* tetragonal Bi3InMnSc in P4/nmm, #129: r²SCAN+rVV10 volume 27.9 Å³/atom
* Ag7Zn7Fe3GaO3F27 in P3: DFT (r2SCAN) volume 12.5 Å³/atom
* monoclinic SiSn2Te6 in Cm, #8: r²SCAN+rVV10 volume 32.0 Å³/atom
* Ruddlesden-Popper Ba2O4Zr in I4/mmm, #139: DFT (r2SCAN) volume 16.9 Å³/atom; vs lab value: volume 17.16 Å³/atom (diffraction)
* orthorhombic FeMg2W in Cmcm, #63: DFT (r2SCAN) volume 17.2 Å³/atom
* orthorhombic CrIrSi2 in Pna2_1, #33: DFT (r2SCAN) volume 13.7 Å³/atom
* hexagonal CGa2Mn2 in P6_3/mmc, #194: DFT (r2SCAN) volume 12.6 Å³/atom
* Li8AgBi3 in P63/mcm: r²SCAN+rVV10 volume 21.0 Å³/atom